SnSi4C (Imm2), -2.4% biaxial strain in the (001) plane / PET-OMAD-S (machine-learned potential) / atomic volume: 17.9 Å3/atom
C6H18F2N2Pd (C2/m) / rVV10 / atomic volume: 7.7 Å3/atom
Ti4GeC2Se (P-6m2) / PET-MAD-S 1.6 (machine-learned potential) / atomic volume: 13.4 Å3/atom
Ba2HfSTe2Se (Immm), +0.8% biaxial strain in the (010) plane / HSE06 / atomic volume: 32.7 Å3/atom
InGa3Al3P7 (R3m) / PBEsol / atomic volume: 21.0 Å3/atom
L12 Fe3Ga (Pm-3m), -1.5% uniaxial strain along [111] / LDA / atomic volume: 11.1 Å3/atom [experiment: unstrained Fe3Ga (Pm-3m): volume = 12.45 Å³/atom (diffraction)]
Co2Ir2CuRu2 (Pm) / PBEsol / atomic volume: 12.7 Å3/atom
Ga3N2As (I-4m2) / r2SCAN-L / atomic volume: 14.8 Å3/atom
Sn7Ge2Si5 (R3m) / PBEsol / atomic volume: 27.3 Å3/atom
Mg4SSe2Te (Ama2) / PBEsol / atomic volume: 26.8 Å3/atom
KAgRuCl6 (P312) / MACE-MPA-0 (machine-learned potential) / atomic volume: 30.1 Å3/atom
Al7AsSb6 (I-4m2) / PET-OMat-S (machine-learned potential) / atomic volume: 29.2 Å3/atom
Bi2Sb2STe5 (P2/m) / r2SCAN+D3(BJ) / atomic volume: 32.5 Å3/atom
LaAg2BiS4 (P2/m) / MACE-MPA-0 (machine-learned potential) / atomic volume: 23.2 Å3/atom
YSc2In2N5 (Imm2) / MACE-MPA-0 (machine-learned potential) / atomic volume: 12.8 Å3/atom
MgZrGa6 (C2/m), P4/mmm order / PBEsol / atomic volume: 17.0 Å3/atom
LaCu2Si (Cmcm) / vdW-DF3-opt2 / atomic volume: 18.1 Å3/atom
SrSiO3 (Pm-3m), -1% biaxial strain in the (001) plane / HSE06 / atomic volume: 9.6 Å3/atom [experiment: unstrained SrSiO3 (C2/c): volume = 14.92 Å³/atom (293 K, diffraction)]
MgAsP (C222) / r2SCAN+rVV10 / atomic volume: 22.5 Å3/atom
Sn2Ge2Si3 (R3m) / SevenNet-l3i5 (machine-learned potential) / atomic volume: 25.3 Å3/atom
ordered InAs0.2Sb0.8 (Cmmm) / PBEsol / atomic volume: 26.1 Å3/atom
Bi3S3Se2 (I4/mmm) / rev-vdW-DF2 / atomic volume: 25.3 Å3/atom
Ir4PdNi (Amm2) / PBEsol / atomic volume: 13.7 Å3/atom
BeZnSnGeP4 (C2) / PET-MAD-S 1.6 (machine-learned potential) / atomic volume: 20.0 Å3/atom
ScTaAu8 (P4/m) / MACE-MPA-0 (machine-learned potential) / atomic volume: 17.8 Å3/atom
CaAg2Ge2 (I4/mmm) / PET-OMAD-S (machine-learned potential) / atomic volume: 19.8 Å3/atom [experiment: volume = 20.49 Å³/atom (diffraction)]
chalcopyrite-type CuPN2, +2.4% biaxial strain in the (001) plane / LDA / atomic volume: 9.5 Å3/atom
Cu2Bi2O2SSe (P4mm) / rev-vdW-DF2 / atomic volume: 16.8 Å3/atom
RuPt2Ni2Si5 (P4mm) / PET-OMat-S (machine-learned potential) / atomic volume: 12.9 Å3/atom
ordered HfSn0.5Ge0.5O4 (Immm) / PBEsol / atomic volume: 11.6 Å3/atom
MgHg5Te6 (P3m1), +1% uniaxial strain along [11-20] / PBEsol / atomic volume: 34.5 Å3/atom
ordered Mg3PdAl0.5Ga0.5 (Pmm2), -0.5% uniaxial strain along [010] / r²SCAN / atomic volume: 19.0 Å3/atom